Task: estimate the LDA result for AlRhRuHf (F$\bar{4}$3m, #216).
Answer: bulk modulus 227 GPa

Q: What does HSE06 give for KAgC2 (P4/mmm) (-2.25% biaxial strain in the (110) plane, other dimensions held) (remark: without LO-TO splitting)?
A: The highest zone-center phonon is 2114 cm-1.
In experiments on unstrained KAgC2 (P4/mmm), the highest zone-centre phonon is 1963 cm⁻¹ (Raman).

Q: What does HSE06 give for Cu$_3$AsSe$_4$ (P$\bar{4}$3m, #215)?
A: The calculated band gap is 0.00 eV.
When Cu3AsSe4 (I-42m) is measured, the band gap is 0.88 eV (298 K).

Task: estimate the HSE06+BSE result for ZrKCsF$_6$ (P312, #149) (ε$_{biax}$ = -4.5% in the (10$\bar{1}$0) plane).
Answer: binding energy of the lowest direct exciton 3.748 eV, energy of the lowest bright exciton 6.128 eV and refractive index at 589 nm with excitons 1.509

Task: estimate the PBEsol result for BaSr3Zn4O8 (Pm).
Answer: mean electronic relative permittivity 4.384 and long-wavelength refractive index (mean over directions) 2.094

Task: estimate the LDA result for Sn$_2$CSi$_5$ (Cmm2, #35).
Answer: calculated band gap 0.00 eV

Q: What does LDA give for Pt$_2$YCa (P4/mmm, #123) (uniaxial strain ∥ [001]: +1.5%)?
A: The lowest optical phonon at the zone centre (negative if imaginary) is 76.65 cm⁻¹.

Q: What does HSE06 give for Pt3Cd2 (P-3m1)?
A: The volume is 16.6 Å³/atom.

Q: What does optB88-vdW give for TiCuZnCd (Pmmm)?
A: The volume is 16.1 Å³/atom.

Task: estimate the mBEEF result for ordered Ga$_{0.6}$In$_{0.4}$As$_{0.8}$Sb$_{0.2}$ (Imm2, #44).
Answer: volume 26.3 Å³/atom

Q: What does SevenNet-0 (machine-learned potential) give for Zr2CoGe (P21/m)?
A: The bulk modulus is 128 GPa.

Q: What does PET-OMat-S (machine-learned potential) give for BiCuLa$_2$S$_5$ (Ima2, #46)?
A: The formation energy is -1.32 eV/atom.

Task: estimate the PBEsol+DMFT result for V4MoC4 (I4/m).
Answer: largest lasting moment of a d shell in the paramagnet 0.135 μB, largest instantaneous moment of a d shell 1.738 μB and mass enhancement of the quasiparticles 1.165

Task: estimate the optB88-vdW result for NiAs-type NbS (uniaxial strain ∥ [1$\bar{1}$00]: +2%).
Answer: volume 15.9 Å³/atom
In the lab, unstrained NbS (P63/mmc) shows a volume of 15.42 Å³/atom (diffraction).

Q: What does PBEsol give for rhombohedral GeTe (at 0.5 GPa) (remark: without LO-TO splitting)?
A: The highest zone-center phonon is 118 cm-1.
Experimentally, GeTe (R3m) at ambient pressure has a highest zone-centre phonon of 123 cm⁻¹ (Raman).

Task: estimate the WC result for PtCu (Pmma, #51).
Answer: calculated band gap 0.00 eV

Task: estimate the r2SCAN result for MgCd3 (I4/mmm) (remark: doubtful).
Answer: mean Fermi velocity 12.01 10⁵ m/s

Q: What does r2SCAN give for Rh$_2$Cr (Immm, #71) (remark: not the ground state; doubtful: a missing or small moment may come from starting with too little spin, or none; without LO-TO splitting)?
A: The highest zone-center phonon is 238 cm-1.

Task: estimate the SOGGA result for wurtzite ZnTe (P63mc).
Answer: volume 27.6 Å³/atom
In experiments on it, the volume is 27.59 Å³/atom (diffraction).

Task: estimate the PBEsol result for Sr2AuP (R-3m).
Answer: longitudinal speed of sound in a polycrystal 3.295 km/s, transverse speed of sound in a polycrystal 1.844 km/s and elastic Debye temperature 196.3 K

Q: What does r2SCAN+SOC give for ZnPb$_3$Se$_4$ (Amm2, #38) (remark: doubtful: it includes the strain energy of another functional's geometry)?
A: The formation energy is -0.53 eV/atom.

Q: What does PBEsol give for LaSc5Al4 (P4/mmm)?
A: The bulk modulus is 64 GPa.

Task: estimate the HSE06 result for ordered LaAlSe$_{1.5}$S$_{0.5}$ (Cm, #8).
Answer: volume 24.1 Å³/atom

Task: estimate the HSE06 result for CuNb$_2$ (Fmmm, #69) (remark: without LO-TO splitting).
Answer: highest zone-center phonon 206 cm-1